DFT results

Calculations on TaPt<sub>2</sub>Ni (space group I4/mmm, No. 139) with SevenNet-l3i5 (machine-learned potential) yield a bulk modulus of 219 GPa.
With r2SCAN+D3(BJ), we obtain for CdHg<sub>3</sub>O<sub>4</sub> (space group Pm, No. 6) (remark: doubtful) a mean distance to the nearest neighbour of 2.051 Å, a shortest distance from O to its first shell of neighbours of 2.012 Å and a longest distance from O to its first shell of neighbours of 2.155 Å.
Calculations on Ga<sub>2</sub>B<sub>2</sub>N<sub>2</sub>SbAs (space group Cm, No. 8) with PBEsol yield a calculated band gap of 0.00 eV.
Calculations on Sn<sub>2</sub>Ge<sub>2</sub>SSe<sub>3</sub> (space group Pm, No. 6) ((001) biaxial strain, ε = +2%) with rev-vdW-DF2 yield an energy relative to the unstrained cell of 4.946 meV/atom and a mean in-plane stress, positive in tension of 1.456 GPa.
Calculations on Sr<sub>2</sub>HfO<sub>4</sub> (space group Pbam, No. 55) with r2SCAN+D3(BJ) (remark: doubtful: it includes the strain energy of another functional's geometry) yield a formation energy of -3.47 eV per atom.
With r2SCAN+D3(BJ)+SOC, we obtain for HfTa<sub>2</sub>CN<sub>2</sub> (space group I4mm, No. 107) a volume of 11.1 Å³ per atom.
Calculations on YScAs (space group P4/nmm, No. 129) with r2SCAN yield a density of 5.203 g/cm³, a mean distance to the nearest neighbour of 2.943 Å, a lattice constant a of 4.121 Å, a lattice constant c of 7.847 Å and a mean distance from the Sc site to its 8 nearest neighbours of 2.916 Å.
With TM, we obtain for BeZn<sub>2</sub>S<sub>3</sub> (space group Imm2, No. 44) (under 9 GPa) a volume of 16.0 Å³ per atom.
Calculations on MoAl (space group Cmcm, No. 63) with r2SCAN yield a density of states within about 0.2 eV of the Fermi level of 0.675 states/eV per atom and a mean Fermi velocity of 3.784 10⁵ m/s.
Calculations on NbCr<sub>2</sub>C<sub>2</sub> (space group R-3m, No. 166) (uniaxially strained by +1.5% along [1-100], zero transverse strain) with r2SCAN (remark: without LO-TO splitting) yield a highest zone-center phonon frequency of 602 cm⁻¹.
With PET-MAD-S 1.6 (machine-learned potential), we obtain for CuTlTe<sub>2</sub> (space group I-42d, No. 122) (remark: without LO-TO splitting) a highest zone-center phonon frequency of 177 cm⁻¹.
Calculations on Sn<sub>11</sub>C (space group P3m1, No. 156) with optB88-vdW yield a formation energy of 0.33 eV per atom.
Calculations on Au<sub>3</sub>Sn<sub>6</sub>BiSb<sub>2</sub> (space group C2/m, No. 12) (-0.75% axial strain in the [001] direction) with HISS yield a volume of 25.7 Å³ per atom.
Calculations on MnCoGa (space group I4mm, No. 107) with r2SCAN yield a volume of 12.8 Å³ per atom.
With r2SCAN+D3(BJ)-ATM, we obtain for Cs<sub>2</sub>O<sub>8</sub>IBr (space group I-4m2, No. 119) ((001) biaxial strain, ε = +0.5%) a calculated band gap of 3.34 eV.
With r2SCAN, we obtain for K3ScCl6 (space group R-3) (remark: doubtful) a mean electron effective mass of 6.04 electron masses.
With GFN1-xTB (tight binding), we obtain for cubic TiC (+1% axial strain in the [110] direction) a volume of 9.8 Å³ per atom. Experiment gives unstrained TiC (Fm-3m) a volume of 10.13 Å³/atom (diffraction).
With r2SCAN+D4, we obtain for Ca<sub>4</sub>SbTe<sub>2</sub>Cl (space group I4/mmm, No. 139) a formation energy of -1.84 eV per atom.
With LDA, we obtain for CsPN<sub>2</sub> (space group Fd-3m, No. 227) a bulk modulus of 184 GPa.
Calculations on Ba<sub>2</sub>AuAs (space group Fm-3m, No. 225) with r2SCAN yield a calculated smallest direct gap of 1.113 eV.
With RPA@r2SCAN, we obtain for SiSe<sub>2</sub> (space group I4/mcm, No. 140) an energy relative to the I-42d structure of 18.04 meV/atom.
With rVV10, we obtain for AlInSi2S6 (space group Cm) (remark: without LO-TO splitting) a highest zone-center phonon frequency of 556 cm⁻¹.
With Stillinger-Weber (force field), we obtain for Cd<sub>6</sub>S<sub>5</sub>Se (space group R3m, No. 160) a volume of 25.3 Å³ per atom.
Calculations on Sc<sub>2</sub>Y (space group I4/mmm, No. 139) with OFR2 yield a density of states within about 0.2 eV of the Fermi level of 1.903 states/eV per atom and a mean Fermi velocity of 2.290 10⁵ m/s.